Computed values

When Zn2SiO4 (Pbam) is calculated with MACE-MPA-0 (machine-learned potential), the volume per atom is 9.5 A^3/atom. In the lab, Zn2SiO4 (R-3) shows a volume of 12.46 Å³/atom (diffraction).